We ran r2SCAN on bismuth nickelate [#161] and found that its maximum local magnetic moment is 1.40 μ_B, its magnetization is 0.00 T and its FM stabilisation energy against the most favourable competing order is -10 meV per magnetic atom. Measurements on BiNiO3 (P-1) find an ordered moment of 1.76 μB (for Ni, 5 K, neutron powder diffraction).
When LiSrI3 [P3m1] is calculated with HSE06, the calculated Eg is 4.22 eV.
We ran PBE on ThFeSi [I41md] and found that its total magnetic moment per atom is 0.00 Bohr magnetons per atom.
When Tl2Ni(PO4)(OH) [#4] is calculated with r2SCAN (remark: the magnetic order is undecided), the total magnetic moment per atom is 0.20 Bohr magnetons per atom.